## Sn2HfO4 [P4_2/mbc]
DFT (r2SCAN) results
atomic volume: 17 Å³ per atom

## ZrMn6GaGe5 [P-6m2]
DFT (PBEsol) results
density of states within about 0.4 eV of the Fermi energy: 0.630 states/eV per atom
spin polarisation near the Fermi level: 25.47 %
largest local magnetic moment (spin contribution): 1.999 μ_B

## Ba2Ga2O5 [Ima2], on the lattice of Ba2In2O5
DFT (PBEsol) results
median optical transition energy: 5.944 eV

## TlCrF6 [R-3], +0.75% isotropic strain within the (0001) plane
DFT (PBEsol) results
largest local magnetic moment (spin contribution): 2.707 μ_B
MCA energy (positive for easy-axis anisotropy): -0.003 meV per atom
K_u: -0.040 MJ/m³
orbital magnetic moment of the most magnetic element: -0.044 μ_B
energy relative to the unstrained structure: -0.193 meV per atom
avg. in-plane stress (+ = tension): 0.226 GPa

## Li5NBr2 [Immm]
DFT (r2SCAN) results
theoretical band-gap energy: 2.8 eV

## MgCd3Se3Te [Amm2]
DFT (PBEsol) results
remark: doubtful
mean electronic dielectric constant ε_∞: 7.541
direction-averaged n(0): 2.746

## NiAu2 [Cmcm]
EAM (force field) results
B_0: 158 GPa

## rhombohedral Al4C3
hybrid DFT (HSE06) results
theoretical band-gap energy: 2.2 eV
experiment: band gap 2.3 eV (single crystal, optical absorption)

## Ga2BNP2 [Cm]
DFT (r2SCAN) results
theoretical band-gap energy: 0.5 eV

## cubic V4GaS8, -0.75% isotropic strain within the (001) plane
DFT (r2SCAN) results
density of states within about 0.4 eV of the Fermi energy: 0.650 states/eV per atom
energy relative to the unstrained structure: 0.988 meV per atom
avg. in-plane stress (+ = tension): -1.190 GPa

## Sc4P2SbAsO16 [Immm], uniaxial [010] strain of +1.2%
DFT (r2SCAN) results
distance from antimony to the furthest atom in its first coordination sphere: 2.049 Å
mean strain normal to the load axis: -0.091 %

## CuAl8 [I4/mmm]
hybrid DFT (HSE06) results
density of states within about 0.2 eV of the Fermi energy: 0.283 states/eV per atom
Voigt–Reuss–Hill shear modulus: 45.87 GPa
polycrystalline Young's modulus (Hill): 117.3 GPa
single-crystal elastic constant C11: 156.3 GPa
single-crystal elastic constant C12: 58.25 GPa
single-crystal elastic constant C13: 53.83 GPa